- Cu4MoSO10 (No. 8): vdW-DF-C09 (remark: doubtful: it includes the strain energy of another functional's geometry) energy of mixing from Cu2MoO5 and Cu2SO5 in the C2/m structure 4.366 meV/atom
- Cs2AgCuBr6 (100) surface (No. 139), 11.1-Å-thick slab: HISS+SOC calculated smallest direct gap 1.258 eV
- Fe3AlGe (R-3m), (10-11) surface, 8.4 Å film: r2SCAN (remark: doubtful) work function 4.47 eV
- NbCo2 (10-10) surface (No. 194), 8.2-Å-thick slab: HSE06 (remark: doubtful) work function 4.02 eV
- zircon-type bismuth orthovanadate: r2SCAN formation energy -2.15 eV per atom
- Pb2HgS2I2 (010) surface (No. 12), 8.9-Å-thick slab: PBEsol surface energy 0.22 J/m²
- SnGeO3 (No. 148): LAK median energy of the optical transitions 7.699 eV
- CaSn2Te3 (10-10) surface (No. 164), 3.9-Å-thick slab: r2SCAN surface energy 0.38 J/m²
- Ag7Cu2 (No. 148), Va(Ag)^{×} (next to 6 Ag and 6 Cu), Cu-rich limit, 36-atom supercell: HSE06 (remark: doubtful: it includes the strain energy of another functional's geometry) formation energy 0.89 eV
- TaTi2WMo2 (P4/mmm): PBEsol volume 15.7 Å³ per atom
- Y2HfO5 (No. 15), Va(Hf)^{×}, 32-atom simulation cell: PBEsol (remark: doubtful: the cell, or its vacuum, may be too small for this result) calculated widest gap near the Fermi level 3.459 eV, calculated gap between filled and empty levels 0.000 eV
- CsRbCd2P2 (No. 164): RS-DDH calculated widest gap near the Fermi level 0.947 eV, calculated gap between filled and empty levels 0.947 eV
- Hg2GeTe4 (No. 42): TASK calculated band gap 1.15 eV [experiment: Hg2GeTe4 (I-4): band gap 0.4 eV (polycrystal, Goldsmid-Sharp estimate from the measured Seebeck maximum)]
- Hf3TaRu4 (No. 123), Va(Ru)^{×} (14-fold site), 32-atom simulation cell: PBEsol (remark: doubtful) density of states within about 0.4 eV of the Fermi level 0.463 states/eV per atom
- Mg2SnGe3O6 (No. 8): HSE06 onset of strong absorption (10 per μm) 3.231 eV, reflectance at 589 nm 15.91 %, refractive index at 589 nm 2.327, extinction coefficient at 589 nm 0.000, refractive index at 193 nm 1.831, extinction coefficient at 193 nm 1.222
- Nb4CoIr3Pb4 (P-43m): HSE06 volume 19.8 Å³ per atom
- Gd2Ti2O7 (gadolinium titanate) (No. 227), Y(Gd), substitution level 1/8: HSE06 calculated widest gap near the Fermi level 4.468 eV, calculated gap between filled and empty levels 4.468 eV, net spin moment of the cell 49 μB, largest spin moment on one atom 6.911 μB [experiment: undoped Gd2Ti2O7 (cubic pyrochlore, Fd-3m): band gap 3.5 eV]
- Sr6SeTe5 (010) surface (No. 12), 20.8-Å-thick slab: HSE12s calculated smallest direct gap 2.158 eV
- TiAl3-type Pd3In (No. 139), Rh(Pd) (site 2 of 2), substitution level 1/24: PBEsol substitution energy 0.78 eV
- tetrataenite (NiFe): r2SCAN density of states within about 0.4 eV of the Fermi level 0.627 states/eV per atom, spin polarisation near the Fermi level -57.16 %, largest spin moment on one atom 2.955 μB [experiment: Fe0.5Ni0.5 (alloy, Fm-3m): ordered moment 2.54 μB (single crystal, for Fe, 300 K, disordered, neutron scattering)]
- WReSe3S, two-dimensional (2D) nanosheet: PBEsol formation energy -0.41 eV per atom
- MgTaRh2 (110) surface (No. 123), 6.4-Å-thick slab: HSE06 work function 4.47 eV
- V2CS2 (No. 166), Se(S), substitution level 1/14: r2SCAN+D3(BJ) lattice constant a 3.051 Å, lattice constant c 25.30 Å, mean distance from the doped site to its 3 nearest neighbours 2.478 Å, change in volume per atom 0.909 %
- LiLuSeS (No. 1): SOGGA volume 19.8 Å³ per atom